Computed values

[LDA] VFe₃N (space group P4/mmm, tetragonal): density of states within about 0.2 eV of the Fermi level = 1.006 states/eV per atom, spin polarisation near the Fermi level = 12.55 %, largest spin moment on one atom = 2.194 μB
[MACE-MPA-0 (machine-learned potential)] Zn₆GaAl₃O₁₂ (space group Cm, monoclinic), +2% uniaxial strain along [001]: volume = 11.1 Å³/atom
[PBE] LiNbO3-type ZnGeO₃ (space group R3c, rhombohedral), +2% biaxial strain in the (10-10) plane, other dimensions held: mean distance to the nearest neighbour = 1.939 Å, shortest distance from O to its first shell of neighbours = 1.911 Å
[PBE] TaSiC2 (space group P3m1), P3m1 order with 12% unlike pairs: energy of formation = -0.05 eV/atom
[GW (G0W0 from PBE)] cinnabar-type HgO, +1.5% biaxial strain in the (0001) plane, other dimensions held: computed smallest direct gap = 2.336 eV
[r²SCAN] KIn2CSb (space group P4mm), +3% biaxial strain in the (001) plane (remark: doubtful): energy relative to the unstrained cell = 10.24 meV/atom
[HSE06] CuAu-I ordered InGaAs2 (space group P-4m2), -0.75% biaxial strain in the (001) plane: computed smallest direct gap = 0.422 eV; vs measured: unstrained Ga0.5In0.5As (alloy, F-43m): band gap 0.81 eV
[PET-OMAD-S (machine-learned potential)] SrGa₂ (space group P6/mmm, hexagonal) (remark: without LO-TO splitting): top optical phonon = 223 cm-1
[LDA] Li₂SnF₆ (space group P-31m, trigonal): volume = 10.1 Å³/atom
[r²SCAN] ThRu2Ge2 (space group I4/mmm), -0.8% uniaxial strain along [110]: lowest optical phonon at the zone centre (negative if imaginary) = 88.11 cm⁻¹
[PBEsol] Ag₄TeO₅ (space group P-1, triclinic), -1% biaxial strain in the (010) plane: longest distance from Ag to its first shell of neighbours = 2.630 Å, strain normal to the (010) plane = 1.293 %
[PBEsol] MgZnTe₂ (space group P3m1, trigonal), +2.4% biaxial strain in the (0001) plane: mean electron mass = 0.12 m_e
[rVV10] WMoSe₄ (space group P3m1, trigonal): energy of formation = -0.30 eV/atom
[r²SCAN] MgGeNSb (space group P3m1, trigonal) (remark: without LO-TO splitting): top optical phonon = 668 cm-1
[LAK] Ba₂SrZr₃O₉ (space group P4/mmm, tetragonal) (remark: doubtful: it includes the strain energy of another functional's geometry): energy of formation = -3.63 eV/atom
[r²SCAN+rVV10] Sc2Ge2Te5 (space group P-3m1): volume = 28.5 Å³/atom
[RPBE] Pb₂RuZrO₆ (space group I4/m, tetragonal), on the lattice of Pb2RuTiO6: net moment = 0.20 μB/atom
[r²SCAN] PtIn4 (space group Im-3m): volume = 25.2 Å³/atom
[HSE06@PBE] Bi₅SbSeTe₈, 2D sheet, +2% biaxial strain in its plane: electron affinity = 4.66 eV
[PBE] Ni₆GeSi₂ (space group P-62m, hexagonal): energy of formation = -0.45 eV/atom
[LDA] Cd₂SnGeO₆ (space group R3, rhombohedral) (remark: doubtful: the result may have an error that comes from the set-up or the analysis): mean distance from the Cd site to its first shell of neighbours = 2.250 Å
[PBEsol] Li₄AgI₅ (space group I4/mmm, tetragonal) (remark: doubtful: it includes the strain energy of another functional's geometry): energy of formation = -1.16 eV/atom
[TPSS] NbMo (space group Cmmm, orthorhombic), +3% biaxial strain in the (100) plane, other dimensions held: density of states within about 0.2 eV of the Fermi level = 0.741 states/eV per atom, mean Fermi velocity = 6.594 10⁵ m/s
[PBE] Cd₄S₃Se (space group P3m1, trigonal): volume = 26.8 Å³/atom
[PBE] SnGeSiN₄ (space group Pm, monoclinic): computed band gap = 1.88 eV
[RPBE] rock-salt NaBr (space group Fm-3m): volume = 29.8 Å³/atom; vs measured: volume 26.65 Å³/atom (305 K, diffraction)
[PBE] Ge₅Si₁₁ (space group Pm, monoclinic), +2% biaxial strain in the (010) plane, other dimensions held (remark: doubtful: the gap is so narrow that the bands may be crossed or inverted): computed smallest direct gap = 0.377 eV
[PBEsol] CuMnSb (space group I-4m2, tetragonal): lattice constant a = 4.243 Å, lattice constant c = 5.939 Å, density = 7.462 g/cm³, mean distance to the nearest neighbour = 2.589 Å, shortest distance from Sb to its first shell of neighbours = 2.589 Å, longest distance from Sb to its first shell of neighbours = 2.589 Å
[vdW-DF-cx] WSSe (space group P-6m2, hexagonal), -2% biaxial strain in the (0001) plane (remark: doubtful): hole mass (harmonic mean over directions) = 0.836 m_e
[LDA+SOC] WTaSTe₃ (space group P3m1, trigonal), at 4 GPa: density of states within about 0.2 eV of the Fermi level = 0.637 states/eV per atom
[PW91] KTl₂Bi (space group Fm-3m, cubic): density of states within about 0.2 eV of the Fermi level = 0.133 states/eV per atom
[MACE-MPA-0 (machine-learned potential)] 3C-SiC (space group F-43m, cubic): energy relative to the P3m1 structure = -1.07 meV/atom